We ran PBEsol on orthorhombic perovskite NaOsO3 and found that its density of states within about 0.4 eV of the Fermi energy is 0.619 states/eV per atom, its Voigt–Reuss–Hill shear modulus is 90.95 GPa, its aggregate Young's modulus Y (VRH) is 227.7 GPa, its Poisson's ratio (Voigt–Reuss–Hill average) is 0.251, its longitudinal wave velocity of the polycrystalline aggregate is 5.823 km s⁻¹ and its speed of sound (shear waves, polycrystal) is 3.355 km s⁻¹.
When Sr2Cu3S5 [No. 71] is calculated with MACE-MPA-0 (machine-learned potential), the maximum phonon frequency at Γ (simulation cell) is 305.8 1/cm.
When sulfur-site selenium (next to 1 Mg and 3 Zn) in MgZn3S2Te2 [No. 6] (1 in 8) is calculated with LDA (remark: doubtful: it includes the strain energy of another functional's geometry), the ΔE_sub is 0.40 eV.
When BaSrSn3O8 [No. 8] is calculated with LAK, the Ba2Sn3O8–Sr2Sn3O8 mixing energy (C2/m endmembers as reference) is 8.457 meV per atom.
When Zr substituting for Y (site 2 of 2) in Y3Sc2Al2N7 [R-3m] (1 in 9) is calculated with r2SCAN, the calculated largest energy gap near the Fermi level is 0.410 eV and the calculated energy gap between occupied and unoccupied states is 0.000 eV.
When a neutral zirconium vacancy defect (17-fold site) in Zr5Sb3S [No. 162] (54-atom cell) is calculated with r2SCAN, the density of states within about 0.4 eV of the Fermi energy is 0.534 states/eV per atom.
We ran SG4 on the (001) surface of LiMgCl2Br [P21/m] (9.0 Å film) and found that its calculated E_gap is 4.79 eV.
When the (001) surface of LaIrIn2 [Cmcm] (12.2 Å film) is calculated with rev-vdW-DF2, the electron work function is 3.97 eV.
When the (100) surface of Sr4BiTe2Br [I4/mmm] (16.4 Å film) is calculated with HSE06, the CBM depth below vacuum is 2.25 eV.
We ran PBEsol on the Rb2LiVS4(010) surface [No. 70] (6.5 Å film) and found that its ionization potential is 5.07 eV.
We ran HSE06 on Cs2Rb2Ag3AuS2Se2 [P1] (remark: doubtful: the cells may differ in a second way, such as a distortion that only some of them made, so their differences needn't come from the stated change) and found that its electron band mass is 0.53 m_0.
When a two-dimensional crystal of Be2H3BO5 [No. 1] (1 layer) is calculated with GW (G₀W₀@r2SCAN) (remark: doubtful), the calculated smallest direct gap is 7.149 eV.
We ran PBEsol on a neutral sulfur vacancy defect (site 2 of 3) in ZrS2 [No. 12] (36-atom cell) (remark: doubtful: it relaxed to a cell whose proportions differ from the given one's by over 8%) and found that its net spin magnetisation per cell is 0.515 μ_B and its largest atomic spin magnetic moment is 0.062 μ_B.
We ran HSE06 on Mg2Ga [No. 189] (remark: doubtful: it includes the strain energy of another functional's geometry) and found that its ΔH_f is -0.15 eV atom⁻¹. In experiments on Mg2Ga (P-62c), the formation enthalpy is -35.1 kJ/mol (referred to solid Mg and solid Ga).
When Na2AuSn3 [No. 194] is calculated with r2SCAN+rVV10, the ΔH_f is -0.31 eV atom⁻¹.
We ran PBEsol on cesium-site barium in CsPbAs [No. 8] (1 in 12) and found that its calculated largest energy gap near the Fermi level is 0.585 eV and its calculated energy gap between occupied and unoccupied states is 0.000 eV.
When indium-site gallium in Nb3In [No. 123] (1 in 8) is calculated with SOGGA11, the ΔE_sub is -0.25 eV.
When the Ba2Pt6GeAs(10-10) surface [No. 166] (7.7 Å film) is calculated with PBEsol, the density of states within about 0.2 eV of the Fermi energy is 0.393 states/eV per atom.
We ran rVV10 on tin-site gallium in UPt2Sn [No. 194] (1 in 8) and found that its density of states within about 0.4 eV of the Fermi energy is 1.317 states/eV per atom, its electron spin polarization in an energy window around E_F is 44.96 %, its net spin magnetisation per cell is 16.77 μ_B and its largest atomic spin magnetic moment is 1.828 μ_B.
We ran r2SCAN on the Ru5AuGa6(001) surface [No. 71] (12.7 Å film) and found that its mean nearest-neighbour distance is 2.562 angstrom, its film thickness t from the outermost nuclear positions is 10.99 angstrom and its minimum interatomic distance is 2.498 angstrom.
We ran HSE06 on FrCrSe2 [No. 166] and found that its electron band mass is 0.33 m_0.
We ran LDA on the (11-20) surface of CaAlSiH [P3m1] (6.2 Å film) and found that its ionization potential is 4.42 eV.
We ran HSE06 on oxygen-site selenium (site 3 of 3) in La2ZnTiO6 [No. 14] (1 in 24) and found that its calculated largest energy gap near the Fermi level is 4.100 eV and its calculated energy gap between occupied and unoccupied states is 4.100 eV. Experiment gives undoped La2ZnTiO6 (P21/c) a band gap of 3.9 eV (powder, diffuse reflectance).
When the wolframite-type GaNbO4(010) surface (5.6 Å film) is calculated with PBEsol (remark: doubtful: the cells may differ in a second way, such as a distortion that only some of them made, so their differences needn't come from the stated change), the ionization potential is 7.50 eV.
We ran SevenNet-0 (machine-learned potential) on a neutral H vacancy (2-fold site) in KH3Cu2P2O8F2 [C2/m] (36-atom cell, from the pure elements) and found that its E_f is 1.85 eV.
We ran PBEsol on MnReAu2Ga4 [No. 12] and found that its average volume per atom is 15.6 A^3/atom.
We ran HSE06 on selenium-site sulfur in MgCdZn2Se4 [No. 121] (1 in 16) and found that its calculated largest energy gap near the Fermi level is 2.429 eV and its calculated energy gap between occupied and unoccupied states is 2.429 eV.
We ran PBEsol+DMFT on Sc2CrSbO8 [Cmmm] and found that its maximum dynamically screened moment of a d shell in the paramagnetic state is 1.122 μ_B and its largest instantaneous d-shell magnetic moment is 1.856 μ_B.
We ran mBEEF on the neutral gallium self-interstitial in Ba3CaGa3 [No. 194] (42-atom cell) and found that its density of states within about 0.4 eV of the Fermi energy is 0.571 states/eV per atom.
We ran r2SCAN on the AlB3P2As2(11-20) surface [No. 156] (6.7 Å film) and found that its surface energy γ is 0.62 J m⁻².
We ran MACE-MPA-0+D3(BJ) (machine-learned potential) on indium-site silicon (site 2 of 2) in In2Te5 [No. 1] (1 in 8) (remark: doubtful) and found that its ΔE_sub is 1.13 eV.
We ran HSE06 on Zr3Ni4Bi2Sb2 [I-42m] and found that its average volume per atom is 20.5 A^3/atom.